Computed values

At the rVV10 level, Ge2InGaTe5 (P3m1) (at 3 GPa) shows a cell length a of 4.197 Å, a lattice parameter c of 16.34 Å, a ρ of 6.449 g/cm³, an average nearest-neighbor distance of 2.891 Å, a minimum first-shell distance around In of 2.906 Å and a longest In bond length in the first coordination shell of 3.114 Å.

According to PBEsol, tetragonal ordered Hf0.5Ti0.5O2 (I41md, No. 109) (+0.75% biaxial strain in the (001) plane) has a cell length a of 6.732 Å, a lattice parameter c of 6.136 Å, a ρ of 6.935 g/cm³, an average nearest-neighbor distance of 1.971 Å, a minimum first-shell distance around Ti of 1.943 Å and a longest Ti bond length in the first coordination shell of 2.046 Å. As measured, unstrained Hf0.5Ti0.5O2 (Pbcn) has a density of 7.21 g/cm³.

According to r²SCAN, orthorhombic KAlSTe (Pmm2, No. 25) (at 3 GPa) has a cell length a of 3.794 Å, a b lattice parameter of 4.106 Å, a lattice parameter c of 7.641 Å, a ρ of 3.149 g/cm³, an average nearest-neighbor distance of 2.531 Å and a minimum first-shell distance around K of 2.975 Å.

At the PBE+D3(BJ) level, monoclinic Mg2ZnCl6 (C2/m, No. 12) shows a cell length a of 6.223 Å, a b lattice parameter of 10.78 Å, a lattice parameter c of 6.211 Å, a ρ of 2.762 g/cm³, an average nearest-neighbor distance of 2.481 Å and a ∠(a, c) of the conventional cell of 109.5 degrees.

According to PBEsol, rocksalt SnTe has a cell length a of 6.287 Å, a ρ of 6.585 g/cm³, an average nearest-neighbor distance of 3.143 Å, a minimum first-shell distance around Sn of 3.143 Å and a longest Sn bond length in the first coordination shell of 3.143 Å. Measurements on it find a = 6.28 Å (cubic) and a density of 6.51 g/cm³ (NaCl structure).

At the PBEsol level, WC-type WN shows a cell length a of 2.844 Å, a lattice parameter c of 2.873 Å, a ρ of 16.33 g/cm³ and an average nearest-neighbor distance of 2.182 Å. Experiment gives it a = 2.893, c = 2.826 Å (simple hexagonal, 298 K) and a density of 15940 kg/m³ (hexagonal).

According to r²SCAN, monoclinic ordered PtGe0.25Si0.75 (Pm, No. 6) (-3.6% biaxial strain in the (100) plane) has a cell length a of 5.926 Å, a b lattice parameter of 3.493 Å, a lattice parameter c of 5.797 Å, a ρ of 12.97 g/cm³, an average nearest-neighbor distance of 2.415 Å and a minimum first-shell distance around Pt of 2.395 Å.

According to rVV10, hexagonal W3ReTe8 (P-6m2, No. 187) (at 1.5 GPa) has a cell length a of 3.594 Å, a lattice parameter c of 27.64 Å, a ρ of 9.443 g/cm³, an average nearest-neighbor distance of 2.752 Å and a mean distance between the tellurium site and the 3 closest atoms of 2.752 Å.

According to PBEsol, tetragonal Cs2PdI6 (I4/mmm, No. 139) (-0.5% biaxial strain in the (001) plane) has a cell length a of 8.821 Å, a lattice parameter c of 8.981 Å, a ρ of 5.388 g/cm³, an average nearest-neighbor distance of 2.967 Å, a minimum first-shell distance around I of 2.627 Å and a longest I bond length in the first coordination shell of 3.035 Å. Experimentally, unstrained Cs2PdI6 (I4/mmm) has a = 8.987, c = 9.24 Å (single crystal, single-crystal X-ray diffraction).

At the rev-vdW-DF2 level, 2H-WTe2 shows a cell length a of 3.536 Å, a lattice parameter c of 14.12 Å, a ρ of 9.540 g/cm³ and an average nearest-neighbor distance of 2.737 Å. Experiment gives WTe2 (Pmn21) a density of 9.4 g/cm³.

At the LDA level, trigonal Al2NP (P3m1, No. 156) (at 1.5 GPa) shows a cell length a of 3.431 Å, a lattice parameter c of 17.08 Å, a ρ of 2.830 g/cm³ and an average nearest-neighbor distance of 2.021 Å.

According to rev-vdW-DF2, orthorhombic CuAlSe2 (Amm2, No. 38) has a cell length a of 3.555 Å, a b lattice parameter of 3.530 Å, a lattice parameter c of 13.00 Å, a ρ of 5.060 g/cm³, an average nearest-neighbor distance of 2.497 Å and a minimum first-shell distance around Al of 2.420 Å. When CuAlSe2 (chalcopyrite, I-42d) is measured, the density is 4.7 g/cm³.